cubic PbGe (#216), uniaxial [111] strain of +1.6%, laterally clamped | DFT-LDA | calculated energy gap: 0.00 eV
Li9Sn4 (P63/mmc) | DFT (PBE) | lattice parameter a: 4.745 Å | c-axis lattice parameter: 25.63 Å | density: 3.571 g/cm³ | mean distance to the closest neighbouring atom: 2.811 Å | minimum first-shell distance around Sn: 2.691 Å | largest Sn–ligand distance in the first coordination shell: 3.345 Å
antimony sulfide, ultrathin sheet | r²SCAN+D3(BJ) | CBM depth below vacuum: 4.88 eV
wurtzite GaP (P63mc), +1% uniaxial strain along [11-20], other dimensions held | GFN1-xTB (tight binding) (remark: without LO-TO splitting) | highest-frequency Γ mode without LO–TO splitting: 311 1/cm; vs observed: unstrained GaP (zinc blende, F-43m): highest zone-centre phonon = 367.3 cm⁻¹ (300 K, Raman scattering)
orthorhombic WGeSi (#38) | AM05 (remark: doubtful) | DOS within ~0.4 eV of E_F: 0.179 states/eV per atom
orthorhombic Na₂MnCoO₃ (#19) | PBE+U | volume: 13.7 Å³ per atom
orthorhombic ordered AgIn₀.₅Ga₀.₅Te₂ (#42) | DFT-LDA | formation energy from the elements: -0.19 eV atom⁻¹
orthorhombic ordered In₀.₅Al₀.₅P₀.₅Sb₀.₅ (#25), uniaxial [001] strain of -3% | DFT-LDA | strain energy: 4.163 meV atom⁻¹ | uniaxial stress σ (positive in tension): -1.622 GPa